Calculated properties

[DD-RSH-CAM] Al6Ge5 (R-3c, no. 167): calculated largest E_g near the Fermi energy = 0.612 eV, calculated energy gap between occupied and unoccupied states = 0.612 eV
[PBE0] cinnabar-type HgO, Pb(Hg), 1 in 12: calculated largest E_g near the Fermi energy = 2.550 eV, calculated energy gap between occupied and unoccupied states = 2.550 eV; vs observed: undoped HgO (Pnma): band gap = 2.19 eV (photoconductivity)
[HSE06+D3(BJ)] ordered In0.625Ga0.375Se (Pm, no. 6), S(Se) (site 8 of 8), 12.5% S: calculated largest E_g near the Fermi energy = 1.298 eV, calculated energy gap between occupied and unoccupied states = 1.298 eV
[r2SCANh] TaO2 (I41/a, no. 88), Nb(Ta), 1 in 8: calculated largest E_g near the Fermi energy = 2.075 eV, calculated energy gap between occupied and unoccupied states = 0.830 eV; vs observed: TaO2 (P42/mnm): band gap = 0.3 eV (film, spectroscopic ellipsometry)
[EV93] Sr2MnS2F2 (P-4m2, no. 115): calculated largest E_g near the Fermi energy = 2.299 eV, calculated energy gap between occupied and unoccupied states = 2.299 eV
[hybrid DFT (HSE06)] orthorhombic AgCNS (Pnnm), Bi substituting for S, 1 in 8: calculated largest E_g near the Fermi energy = 2.034 eV, calculated energy gap between occupied and unoccupied states = 0.000 eV; vs observed: AgCNS (C2/c): band gap = 3.4 eV (powder, nanostructure, diffuse reflectance)
[hybrid DFT (HSE06)] Ba2CN2Br2 (C2/m, no. 12): calculated largest E_g near the Fermi energy = 4.977 eV, calculated energy gap between occupied and unoccupied states = 4.977 eV
[hybrid DFT (HSE06)] MgCdZn2O4 (I-4, no. 82), Ge(Cd), 1 in 5: calculated largest E_g near the Fermi energy = 2.081 eV, calculated energy gap between occupied and unoccupied states = 0.000 eV
[hybrid DFT (HSE06)] chalcopyrite CuAlTe2: calculated largest E_g near the Fermi energy = 2.281 eV, calculated energy gap between occupied and unoccupied states = 2.281 eV; vs observed: band gap = 2.06 eV
[hybrid DFT (HSE06)] ZnN6 (C2, no. 5), Si(N) (site 6 of 8), 1 in 48: calculated largest E_g near the Fermi energy = 2.248 eV, calculated energy gap between occupied and unoccupied states = 2.248 eV, net spin magnetisation per cell = 1 μ_B, maximum atom-resolved spin moment = 0.262 μ_B
[HSE06+D3(BJ)] orthorhombic CuGeO3 (remark: not the ground state): calculated largest E_g near the Fermi energy = 3.392 eV, calculated energy gap between occupied and unoccupied states = 3.392 eV, maximum atom-resolved spin moment = 0.751 μ_B; vs observed: optical gap = 3.5 eV (roughly, at an unstated temperature, from the absorption edge)
[MS1] K2Sb2SeTe3 (P1, no. 1), Bi(Te) (site 2 of 3), 1 in 12 (remark: doubtful): calculated largest E_g near the Fermi energy = 0.572 eV